Simulation summary

Crystal, Symmetry, Case, Functional, Remark, Result, experiment
AuPdSrSi2, I-4m2, -2.4% uniaxial strain parallel to [110], DFT (r2SCAN), -, lowest optical-branch frequency at the BZ center (negative for an imaginary mode) 56.78 1/cm, -
RbK2WS4, I-42m, -, DFT-PBEsol, -, atomic volume 29 Å3/atom, -
1T-Sc2CCl2, -, -, DFT (LDA), without LO-TO splitting, highest optical phonon frequency at Γ 610 1/cm, -
rock-salt AlN, -, -1.2% biaxial strain parallel to (001), DFT-PBEsol, -, lowest optical-branch frequency at the BZ center (negative for an imaginary mode) 420.4 1/cm; directionally averaged lattice thermal conductivity κL at 300 K 87.79 W m-1 K-1; κph(300 K) perpendicular to the c axis 90.38 W m-1 K-1; c-axis κ_lat at 300 K 82.61 W m-1 K-1; isotropic average of the lattice thermal conductivity tensor at 300 K in the absence of isotopic disorder 87.88 W m-1 K-1, "unstrained AlN (P63mc): thermal conductivity 285 W/(m K) (295 K); unstrained AlN (wurtzite, P63mc): thermal conductivity 2.85 W/(cm K) (300 K, highest measured value), thermal conductivity 2.5 W/(cm K) (single crystal, 300 K)"
GeSSe, I212121, -, DFT-PBEsol, -, atomic volume 25 Å3/atom, -
NbTiSi4, F222, -, DFT-PBEsol, -, lowest optical-branch frequency at the BZ center (negative for an imaginary mode) 183.4 1/cm; e-ph coupling constant 0.194; electronic mean free path at T = 300 K 20.02 nm, -
CaLaIrGa, Amm2, -, MS1, -, mean density of states in a window of roughly ±0.2 eV centred on EF 0.654 states/eV per atom; average vF 3.492 10⁵ m/s, -
CaGe4O9, C2, +0.5% biaxial strain parallel to (010), DFT (r2SCAN), without LO-TO splitting, highest optical phonon frequency at Γ 901 1/cm, -